Within DFT-r2SCAN, LuTcMn2B2 (lutetium technetium manganese boride) (Cmmm, #65) is found to have a site magnetic moment (max.) of 2.74 μ_B, a saturation magnetisation μ_0M_s of 0.92 T, a magnitude of the spin polarisation of the Fermi-level density of states of 13 % and a FM stabilisation energy against the most favourable competing order of 27 meV per magnetic atom.

VO (P63/mmc) was studied in DFT-r2SCAN, where its site magnetic moment (max.) equals 1.97 μ_B, its saturation magnetisation μ_0M_s equals 0.00 T and its FM stabilisation energy against the most favourable competing order equals -500 meV per magnetic atom.

NbP3 (Pnma) was studied in DFT-r2SCAN, where its site magnetic moment (max.) equals 0.63 μ_B.

Nb2V3Ga (Cm) was studied in DFT-r2SCAN (remark: the magnetic order is undecided), where its site magnetic moment (max.) equals 0.46 μ_B, its saturation magnetisation μ_0M_s equals 0.00 T, its magnitude of the spin polarisation of the Fermi-level density of states equals 0.0 % and its FM stabilisation energy against the most favourable competing order equals -3 meV per magnetic atom.

In experiments on AgNiO2 (2H hexagonal, charge-ordered sqrt3 x sqrt3 cell, P6322), the ordered moment is 1.522 μB (for Ni, 4 K, neutron powder diffraction). Within DFT-PBE, 3R-AgNiO2 (R-3m) is found to have a site magnetic moment (max.) of 0.67 μ_B, a saturation magnetisation μ_0M_s of 0.00 T, a magnitude of the spin polarisation of the Fermi-level density of states of 0.0 % and a FM stabilisation energy against the most favourable competing order of -6 meV per magnetic atom.

Cs2Ni(NO3)4 (P-1, #2) was studied in r2SCAN+U (remark: the magnetic order is undecided), where its site magnetic moment (max.) equals 1.68 μ_B, its saturation magnetisation μ_0M_s equals 0.08 T and its FM stabilisation energy against the most favourable competing order equals 0.0 meV per magnetic atom.

TaVH4 (I41/amd) was studied in DFT-r2SCAN, where its site magnetic moment (max.) equals 1.15 μ_B, its saturation magnetisation μ_0M_s equals 0.00 T, its magnitude of the spin polarisation of the Fermi-level density of states equals 0.0 % and its FM stabilisation energy against the most favourable competing order equals -21.1 meV per magnetic atom.

rock salt vanadium nitride was studied in DFT-r2SCAN, where its site magnetic moment (max.) equals 1.05 μ_B, its saturation magnetisation μ_0M_s equals 0.00 T, its magnitude of the spin polarisation of the Fermi-level density of states equals 0.0 % and its FM stabilisation energy against the most favourable competing order equals -141 meV per magnetic atom.

SrCoO2 (Fmmm) was studied in DFT-r2SCAN (remark: the magnetic order is undecided), where its site magnetic moment (max.) equals 2.27 μ_B, its saturation magnetisation μ_0M_s equals 0.00 T and its FM stabilisation energy against the most favourable competing order equals 0.0 meV per magnetic atom.

Experiment gives Cr2O3 (corundum, R-3c) an ordered moment of 2.76 μB (for Cr, extrapolated to 0 K). Within r2SCAN+U, Cr2O3 (Ia-3) is found to have a site magnetic moment (max.) of 2.49 μ_B, a saturation magnetisation μ_0M_s of 1.39 T and a FM stabilisation energy against the most favourable competing order of 6 meV per magnetic atom.

Within r2SCAN+rVV10, hexagonal antiperovskite LiBa3N is found to have a site magnetic moment (max.) of 0.11 μ_B, a saturation magnetisation μ_0M_s of 0.03 T and a magnitude of the spin polarisation of the Fermi-level density of states of 19 %.

Within DFT-r2SCAN, LiZrSb (lithium zirconium antimonide) (P63/mmc, #194) is found to have a site magnetic moment (max.) of 0.56 μ_B, a saturation magnetisation μ_0M_s of 0.18 T, a magnitude of the spin polarisation of the Fermi-level density of states of 29 % and a FM stabilisation energy against the most favourable competing order of 19.5 meV per magnetic atom.

VMnCo3Sn (P-3m1) was studied in DFT-r2SCAN, where its site magnetic moment (max.) equals 3.45 μ_B, its saturation magnetisation μ_0M_s equals 1.06 T, its magnitude of the spin polarisation of the Fermi-level density of states equals 100 % and its FM stabilisation energy against the most favourable competing order equals 19 meV per magnetic atom.

BaSrH3 (barium strontium hydride) (P-6m2, #187) was studied in DFT-r2SCAN, where its site magnetic moment (max.) equals 0.14 μ_B, its saturation magnetisation μ_0M_s equals 0.12 T, its magnitude of the spin polarisation of the Fermi-level density of states equals 94 % and its FM stabilisation energy against the most favourable competing order equals 199 meV per magnetic atom.

Within DFT-r2SCAN, Gd2Mo2C3 (gadolinium molybdenum carbide) (C2/m, #12) is found to have a site magnetic moment (max.) of 6.96 μ_B, a saturation magnetisation μ_0M_s of 0.00 T, a magnitude of the spin polarisation of the Fermi-level density of states of 0.0 % and a FM stabilisation energy against the most favourable competing order of -4 meV per magnetic atom.

Tb2FeN3 (Immm) was studied in DFT-r2SCAN (remark: 4f moments left out), where its site magnetic moment (max.) equals 2.23 μ_B, its saturation magnetisation μ_0M_s equals 0.00 T and its FM stabilisation energy against the most favourable competing order equals -192 meV per magnetic atom.

zinc blende silver(II) oxide was studied in DFT-r2SCAN (remark: the magnetic order is undecided), where its site magnetic moment (max.) equals 0.53 μ_B, its saturation magnetisation μ_0M_s equals 0.33 T, its magnitude of the spin polarisation of the Fermi-level density of states equals 49 % and its FM stabilisation energy against the most favourable competing order equals 1 meV per magnetic atom.

When FeGaO3 (Pc2_1n, Pna21) is measured, the ordered moment is 3.9 μB (for Fe, Fe1 site). When FeGaO3 (orthorhombic Pc2_1n, Pna21) is measured, the saturation moment per atom is 0.09 μB (ceramic, 5 K, vibrating sample magnetometry). Within r2SCAN+U, polar corundum gallium ferrite is found to have a site magnetic moment (max.) of 3.93 μ_B, a saturation magnetisation μ_0M_s of 0.00 T and a FM stabilisation energy against the most favourable competing order of -148 meV per magnetic atom.

Within r2SCAN+U, Li4Cr3MoO8 (lithium chromium molybdenum oxide) (R-3m, #166) is found to have a site magnetic moment (max.) of 2.44 μ_B, a saturation magnetisation μ_0M_s of 0.48 T and a FM stabilisation energy against the most favourable competing order of -87 meV per magnetic atom.

TaSeS (P63mc) was studied in DFT-r2SCAN (remark: the magnetic order is undecided), where its site magnetic moment (max.) equals 0.34 μ_B, its saturation magnetisation μ_0M_s equals 0.13 T, its magnitude of the spin polarisation of the Fermi-level density of states equals 50 % and its FM stabilisation energy against the most favourable competing order equals 1 meV per magnetic atom.

Within r2SCAN+rVV10, Mg2TiNiH6 (magnesium titanium nickel hydride) (P4/mmm, #123) is found to have a site magnetic moment (max.) of 0.57 μ_B, a saturation magnetisation μ_0M_s of 0.00 T, a magnitude of the spin polarisation of the Fermi-level density of states of 0.0 % and a FM stabilisation energy against the most favourable competing order of -62 meV per magnetic atom.

K2BeCrF6 (potassium beryllium chromium fluoride) (I4/mmm, #139) was studied in r2SCAN+U (remark: the magnetic order is undecided), where its site magnetic moment (max.) equals 3.09 μ_B, its saturation magnetisation μ_0M_s equals 0.38 T and its FM stabilisation energy against the most favourable competing order equals 0.0 meV per magnetic atom.

FeNiSb2 (P-3m1) was studied in DFT-r2SCAN, where its site magnetic moment (max.) equals 2.63 μ_B, its saturation magnetisation μ_0M_s equals 0.00 T, its magnitude of the spin polarisation of the Fermi-level density of states equals 0.0 % and its FM stabilisation energy against the most favourable competing order equals -44 meV per magnetic atom.

Within DFT-r2SCAN, Cu2InCrS4 (copper indium chromium sulfide) (Pm, #6) is found to have a site magnetic moment (max.) of 2.79 μ_B, a saturation magnetisation μ_0M_s of 0.00 T and a FM stabilisation energy against the most favourable competing order of -8 meV per magnetic atom.

In the lab, SrFeO2 (P4/mmm) shows an ordered moment of 3.6 μB (for Fe, 10 K, neutron powder diffraction). Within r2SCAN+rVV10, infinite-layer SrFeO2 is found to have a site magnetic moment (max.) of 3.29 μ_B, a saturation magnetisation μ_0M_s of 0.00 T and a FM stabilisation energy against the most favourable competing order of -135 meV per magnetic atom.

Ni4CoO5 (nickel cobalt oxide) (I4/m, #87) was studied in r2SCAN+U, where its site magnetic moment (max.) equals 2.57 μ_B, its saturation magnetisation μ_0M_s equals 0.00 T and its FM stabilisation energy against the most favourable competing order equals -100 meV per magnetic atom.

LiVSe2 (lithium vanadium selenide) (P63/mmc, #194) was studied in DFT-r2SCAN, where its site magnetic moment (max.) equals 1.61 μ_B, its saturation magnetisation μ_0M_s equals 0.00 T and its FM stabilisation energy against the most favourable competing order equals -184.2 meV per magnetic atom.

Within DFT-HSE06, Li2UF6 (P31m) is found to have a site magnetic moment (max.) of 1.68 μ_B, a saturation magnetisation μ_0M_s of 0.00 T and a FM stabilisation energy against the most favourable competing order of -1 meV per magnetic atom.

LiCoAs (P-62m) was studied in DFT-r2SCAN, where its site magnetic moment (max.) equals 1.00 μ_B, its saturation magnetisation μ_0M_s equals 0.00 T, its magnitude of the spin polarisation of the Fermi-level density of states equals 0.0 % and its FM stabilisation energy against the most favourable competing order equals -14 meV per magnetic atom.

Within r2SCAN+rVV10, CrSeI (Pmmn, #59) (remark: the magnetic order is undecided) is found to have a site magnetic moment (max.) of 2.94 μ_B, a saturation magnetisation μ_0M_s of 0.43 T and a FM stabilisation energy against the most favourable competing order of 0.0 meV per magnetic atom.

Th2Be3Ge (thorium beryllium germanide) (P-6m2, #187) was studied in DFT-r2SCAN (remark: the magnetic order is undecided), where its site magnetic moment (max.) equals 0.08 μ_B, its saturation magnetisation μ_0M_s equals 0.07 T and its magnitude of the spin polarisation of the Fermi-level density of states equals 9 %.

CrNbN2 (chromium niobium nitride) (P63/mmc, #194) was studied in DFT-r2SCAN, where its site magnetic moment (max.) equals 2.24 μ_B, its saturation magnetisation μ_0M_s equals 0.00 T, its magnitude of the spin polarisation of the Fermi-level density of states equals 0.0 % and its FM stabilisation energy against the most favourable competing order equals -171.2 meV per magnetic atom.